Calculated properties

CuSn<sub>3</sub> [Pm-3m] by r2SCAN => near-Fermi-level density of states (DOS, window half-width ≈ 0.2 eV) 0.424 states/eV per atom
AlB<sub>4</sub>GaMn<sub>4</sub> [C2/m], +1.5% biaxial strain parallel to (010) by r2SCAN => near-Fermi-level density of states (DOS, window half-width ≈ 0.2 eV) 0.562 states/eV per atom, spin polarisation of the electronic states near the Fermi level -44.40 %, highest spin magnetic moment among all atomic sites 2.489 Bohr magnetons
ScTaO4 [P-4m2] by r2SCAN (remark: without LO-TO splitting) => ω<sub>max</sub>(Γ) 689 cm⁻¹
PbCdSe2O6 [Pm] by PBEsol => formation enthalpy -1.02 eV per atom
BInP<sub>2</sub> [R3m] by PW91 (remark: doubtful: the gap is so narrow that the bands may be crossed or inverted) => computed minimum direct band gap 0.175 eV
AlGa<sub>2</sub>InSb<sub>4</sub> [P222] by PBEsol => a 3.106 Å, lattice parameter b 7.833 Å, unit-cell edge length c 7.874 Å, mass density 6.659 g/cc, average nearest-neighbor distance 2.842 Å
O<sub>4</sub>TeZn [P2/c] by PBEsol => m<sub>e</sub>* 0.19 mₑ
α-lithium aluminium oxide [R-3m], +1% biaxial strain parallel to (0001) by PBE+D3(BJ) => lowest zone-center optical phonon frequency (negative if imaginary) 252.9 cm⁻¹
Al<sub>2</sub>InP<sub>3</sub> [P3m1] by LDA => elastic stiffness c33 158.1 GPa, elastic stiffness c44 36.54 GPa
Ba<sub>2</sub>NbO<sub>6</sub>Ti [P4/mmm] by r2SCAN => formation enthalpy -3.33 eV per atom
Au<sub>3</sub>CuNi<sub>2</sub>Sn<sub>2</sub> [Amm2], [100] axis strained uniaxially by -3.6% by PBEsol => longest Sn bond length in the first coordination shell 2.919 Å, average lateral strain 1.877 %
tetragonal BaCaZr2O6 [P4/mmm] by HSE06+D3(BJ) => computed E<sub>gap</sub> 4.74 eV
PbSSeSn [R3m] by PBEsol => lowest zone-center optical phonon frequency (negative if imaginary) 41.95 cm⁻¹
AlAsGa<sub>3</sub>P<sub>3</sub> [Cm], +2% biaxial strain parallel to (001) by PBE+D3 => m<sub>e</sub>* 0.10 mₑ
FeMn<sub>3</sub>NiPd<sub>3</sub> [Imm2], [100] axis strained uniaxially by -3% by r2SCAN (remark: not the ground state) => net spin moment 2.11 μB per atom
wurtzite aluminum monophosphide by r2SCAN => m<sub>e</sub>* 0.32 mₑ
Li2BiCl5 [I4/m] by HSE06@PBE => computed minimum direct band gap 3.055 eV
As<sub>2</sub>OSi<sub>2</sub> [I4/mmm] by PBE => near-Fermi-level density of states (DOS, window half-width ≈ 0.2 eV) 0.237 states/eV per atom
BiHg<sub>2</sub>K<sub>2</sub>Sb [P-6m2], at a pressure of 1 GPa by PBE+D3 (remark: doubtful: it relaxed to a cell whose proportions differ from the given one's by over 8%) => average volume per atom 31.6 Å³/atom
WVS2Se2 [P-6m2] by PET-OMat-S (machine-learned potential) (remark: doubtful: it includes the strain energy of another functional's geometry) => formation enthalpy -0.69 eV per atom
Al<sub>4</sub>GaN<sub>6</sub>Sc [Cm] by PET-OMat-S (machine-learned potential) => average volume per atom 11.4 Å³/atom
CuZnS2 [P-4m2] by PBE+D3(BJ) => near-Fermi-level density of states (DOS, window half-width ≈ 0.2 eV) 0.645 states/eV per atom, mean Fermi speed 3.391 10⁵ m/s
CHfNTi [P4/mmm] by PET-MAD-S 1.6 (machine-learned potential) => formation enthalpy -1.55 eV per atom
CoTi [Pm-3m] by PBE => near-Fermi-level density of states (DOS, window half-width ≈ 0.2 eV) 1.412 states/eV per atom, mean Fermi speed 3.131 10⁵ m/s, polycrystalline shear modulus in the Voigt-Reuss-Hill approximation 66.72 GPa, polycrystalline Young's modulus (Hill) 176.8 GPa, elastic stiffness c11 258.2 GPa, elastic stiffness c12 122.8 GPa [lab value: shear modulus 54 GPa, Young's modulus 143 GPa, C11 203 GPa (rectangular parallelepiped resonance), C12 129 GPa (rectangular parallelepiped resonance)]
Al2Cu [P4/mmm] by EAM (force field) => energy relative to the Fm-3m phase -14.44 meV/atom
natrite (disodium carbonate) by HSE06 => computed minimum direct band gap 5.967 eV
SiO<sub>2</sub> (silicon(IV) oxide) [Ama2] by SevenNet-l3i5 (machine-learned potential) => average volume per atom 15.9 Å³/atom [lab value: SiO2 (P3121): volume 12.58 Å³/atom (diffraction)]
t-elemental selenium by HSE06 => computed minimum direct band gap 1.145 eV [lab value: smallest direct gap 1.95 eV (at an unstated temperature)]
YTaO4 [P-4m2] by vdW-DF => average volume per atom 12.1 Å³/atom [lab value: YTaO4 (P2/c): volume 12.21 Å³/atom (diffraction)]
MgPb [P4/mmm], +2.4% biaxial strain in the (001) plane by r2SCAN+D3(BJ) => average volume per atom 25.7 Å³/atom
C<sub>3</sub>GeTa<sub>4</sub> [P-43m], +1.5% strain along the [001] axis, no transverse cell relaxation by LDA => lowest zone-center optical phonon frequency (negative if imaginary) 97.59 cm⁻¹
O<sub>3</sub>PbRb<sub>2</sub> [Cmcm], [100] axis strained uniaxially by +0.8% by PBE+D3 => strain energy per atom 0.248 meV/atom, uniaxial normal stress (compression negative) 0.447 GPa